ordered PdGe0.5Si0.5 (space group P2_1/m) by MACE-MPA-0 (machine-learned potential) (remark: without LO-TO splitting) -> maximum zone-center phonon frequency (no LO-TO splitting) 300 cm⁻¹
Pb2Hg3S5 (space group I-4m2) by PET-MAD-S 1.6 (machine-learned potential) (remark: without LO-TO splitting) -> maximum zone-center phonon frequency (no LO-TO splitting) 250 cm⁻¹
MoWS4 (space group P-6m2), -2% biaxial strain in the (0001) plane by DFT (LDA) (remark: without LO-TO splitting) -> maximum zone-center phonon frequency (no LO-TO splitting) 481 cm⁻¹
TiSiC2 (space group P6_3mc), 12 GPa by DFT-PBE (remark: without LO-TO splitting) -> maximum zone-center phonon frequency (no LO-TO splitting) 831 cm⁻¹
CdPb3SeTe3 (space group P4/mmm) by PET-OMat-S (machine-learned potential) (remark: without LO-TO splitting) -> maximum zone-center phonon frequency (no LO-TO splitting) 86 cm⁻¹
α-Ti, biaxial ε∥ = +1.5%, (0001) plane by DFT (LDA) (remark: without LO-TO splitting) -> maximum zone-center phonon frequency (no LO-TO splitting) 219 cm⁻¹
PbSn2Se3 (space group P-3m1), -1.5% uniaxial strain along [0001] by DFT-PBEsol (remark: without LO-TO splitting) -> maximum zone-center phonon frequency (no LO-TO splitting) 158 cm⁻¹
cubic BaZrO3, 9 GPa by DFT-PBE (remark: without LO-TO splitting) -> maximum zone-center phonon frequency (no LO-TO splitting) 537 cm⁻¹; vs measured: BaZrO3 (cubic perovskite, Pm-3m) at ambient pressure: highest zone-centre phonon = 516 cm⁻¹ (single crystal, infrared reflectivity with Kramers-Kronig analysis)
dhcp Cu by MACE-MPA-0 (machine-learned potential) (remark: without LO-TO splitting) -> maximum zone-center phonon frequency (no LO-TO splitting) 237 cm⁻¹
CsCl-type RuSi (space group Pm-3m), uniaxial [110] strain of -3% by DFT-PBEsol (remark: without LO-TO splitting) -> maximum zone-center phonon frequency (no LO-TO splitting) 304 cm⁻¹
2H-MoTe2 (space group P6_3/mmc), uniaxial [1-100] strain of +1.2% by r2SCAN+rVV10 (remark: without LO-TO splitting) -> maximum zone-center phonon frequency (no LO-TO splitting) 292 cm⁻¹; vs measured: unstrained MoTe2 (P63/mmc): highest zone-centre phonon = 290 cm⁻¹ (micro-Raman)
Cd2BeSe3 (space group P3m1) by PET-OMAD-S (machine-learned potential) (remark: without LO-TO splitting) -> maximum zone-center phonon frequency (no LO-TO splitting) 517 cm⁻¹
L12 VPt3 by PET-OMat-S (machine-learned potential) (remark: without LO-TO splitting) -> maximum zone-center phonon frequency (no LO-TO splitting) 174 cm⁻¹
GaBP2 (space group P3m1), biaxial ε∥ = -0.8%, (0001) plane by PET-OMat-S (machine-learned potential) (remark: without LO-TO splitting) -> maximum zone-center phonon frequency (no LO-TO splitting) 683 cm⁻¹
HgZnSSe (space group P3m1), biaxial ε∥ = +0.8%, (0001) plane by DFT-PBEsol (remark: without LO-TO splitting) -> maximum zone-center phonon frequency (no LO-TO splitting) 307 cm⁻¹
ScLuAl2O6 (space group P-3m1) by MACE-MPA-0 (machine-learned potential) (remark: without LO-TO splitting) -> maximum zone-center phonon frequency (no LO-TO splitting) 775 cm⁻¹